| formula | space group | theory | remark | formation enthalpy [eV atom⁻¹] | experiment |
|---|---|---|---|---|---|
| Ti2HfCN2 | #139 | vdW-DF-C09 | doubtful: it includes the strain energy of another functional's geometry | -1.8 | - |
| ZnSiN2 | R-3m | DFT (PBEsol) | - | -0.5 | - |
| LaPdPb2 | #123 | DFT (LDA) | - | -0.5 | - |
| Ba3Al3SiGe2H3 | #146 | r2SCAN+D3(BJ) | doubtful: it includes the strain energy of another functional's geometry | -0.6 | - |
| InAl2N3 | #119 | PET-OMAD-S (machine-learned potential) | - | -0.9 | - |
| cristobalite-like BPO4 | - | DFT (r2SCAN) | - | -2.5 | - |
| TaVSi | #156 | DFT (LDA) | - | 0.0 | - |
| Zr2Ni | I4/mcm | MACE-MPA-0 (machine-learned potential) | - | -0.3 | formation enthalpy = -112 kJ/mol (powder, calorimetry) |